DFT (PBEsol) predicts that B2 C2 Lu1 in I4/mcm, #140 has a mean atomic volume of 9.5 Å3/atom. In experiments on B2 C2 Lu1 (P4/mbm), the volume is 9.76 Å³/atom (diffraction).